Compound & System & Method & Calculated band gap [eV] & lab value \\
\hline
cubic magnesium peroxide & under uniaxial strain of +3% in the [001] direction, other dimensions fixed & HSE06 & 6.37 & MgO2 (Pa-3): optical gap = 4.41 eV (nanostructure, UV-Vis absorption) \\